Calculated properties

Task: estimate the DFT-r2SCAN result for Bi6O20P4Sr [P-1].
Answer: average volume per atom 13.7 Å³ per atom
In the lab, it shows a volume of 13.59 Å³/atom (293 K, diffraction).

Task: estimate the r2SCAN+rVV10 result for a (100)-oriented surface of AsBi3O6 [P-1] (against: water).
Answer: IE (semilocal DFT) 5.43 eV and electron affinity (semilocal DFT) 2.72 eV

Q: What does DFT-HSE06 give for β-Mg2O7V2?
A: The calculated min. direct gap is 4.34 eV.

Q: What does r2SCAN+rVV10 give for the sodium beryllium aluminum telluride NaBeAlTe3 [Cc]?
A: The average volume per atom is 29.5 Å³ per atom.